In experiments on Ga1 Hf2 Sb3 (P-4m2), a = 3.898, c = 8.627 Å (X-ray powder diffraction).
Task: estimate the DFT-r2SCAN result for Ga1 Hf2 Sb3 [P-4m2].
Answer: D_calc 9.911 g/cm^3, average nearest-neighbor distance ⟨dNN⟩ 2.900 Å, cell parameter a 3.908 Å, c lattice constant 8.686 Å and mean bond length between the Ga site and its 8 nearest neighbours 2.875 Å

Task: estimate the DFT-PBEsol result for Ga1 La2 Pd1 [Amm2] (remark: doubtful).
Answer: S-wave velocity of the polycrystalline material 1.095 km/s and Debye temperature derived from elastic moduli 126.0 K

Q: What does DFT-r2SCAN give for I4 Na2 Sr1 [C2/m]?
A: The εs is 6.2.

Task: estimate the rVV10 result for As1 Ca1 I1 Zn1 [R-3m].
Answer: hole conductivity effective mass (directional harmonic mean) 0.266 m_e, Hill-averaged shear modulus GH 15.70 GPa, Young's modulus (Voigt–Reuss–Hill average) 40.12 GPa, elastic constant C11 69.55 GPa and elastic constant C12 20.51 GPa